Within DFT (LDA), PbSnBi2 (space group P-6m2) is found to have a mean atomic volume of 37.7 A^3/atom. Within DFT-PBEsol, zinc-blende GaBi (space group F-43m) is found to have a D(E) averaged from about 0.2 eV below to about 0.2 eV above E_F of 0.106 states/eV per atom, an isotropic shear modulus μ (Hill approximation) of 20.86 GPa, a polycrystalline Young's modulus (Hill) of 53.63 GPa, an elastic constant C11 of 60.68 GPa, an elastic constant C12 of 32.25 GPa and an elastic constant C44 of 26.97 GPa. Within DFT-PBE, PtCuSn2 (space group Pnnm) (+1.5% biaxial strain in the (001) plane) (remark: doubtful) is found to have an average in-plane stress (σ_xx + σ_yy)/2 (tensile > 0) of 1.830 GPa. Within DFT-r2SCAN, C15 Al2Lu (on the lattice of ScAl2) is found to have a D(E) averaged from about 0.2 eV below to about 0.2 eV above E_F of 0.527 states/eV per atom, an isotropic shear modulus μ (Hill approximation) of 83.97 GPa, a polycrystalline Young's modulus (Hill) of 202.2 GPa, an elastic constant C11 of 242.2 GPa, an elastic constant C12 of 49.85 GPa and an elastic constant C44 of 76.70 GPa. When In0.5Ga0.5N (alloy, wurtzite, P63mc) is measured, the band gap is 1.75 eV (film, 295 K, optical absorption). ordered In0.5Ga0.5N (space group P3m1, trigonal) was studied in DFT (LDA), where its calculated lowest direct bandgap equals 0.204 eV. In4Co4La3 (space group C2/m, monoclinic) was studied in DFT-PBE, where its maximum site-projected spin moment equals 1.150 Bohr magnetons. Within GFN1-xTB (tight binding), Ag2ClI (space group P3m1) is found to have a mean atomic volume of 31.9 A^3/atom. GeZn3O4 (space group P3m1, trigonal) was studied in DFT-PBE, where its hole effective mass m_h* harmonically averaged over directions equals 2.211 m0. Within DFT-PBEsol, AgCuIn4 (space group I422) (+3% uniaxial strain along [001], other dimensions held) is found to have a D(E) averaged from about 0.2 eV below to about 0.2 eV above E_F of 0.402 states/eV per atom and a uniaxial stress (+ tensile, − compressive) of 1.999 GPa. ordered Al0.5Ga0.5Sb (space group P3m1, trigonal) was studied in DFT-PBEsol, where its min. optical phonon freq. at Γ (imag. as negative) equals 40.64 cm⁻¹. Zr2BiKO6 (space group I-42m, tetragonal) (at 4.5 GPa) was studied in HSE06@PBE, where its calculated lowest direct bandgap equals 3.736 eV. Experimentally, unstrained SnO2 (rutile, P42/mnm) has a highest zone-centre phonon of 779.2 cm⁻¹ (powder, Raman). Within DFT-r2SCAN, α-PbO2-type SnO2 (space group Pbcn) (-2.25% uniaxial strain along [100], other dimensions held) (remark: without LO-TO splitting) is found to have an ω_max(Γ) of 769 cm⁻¹.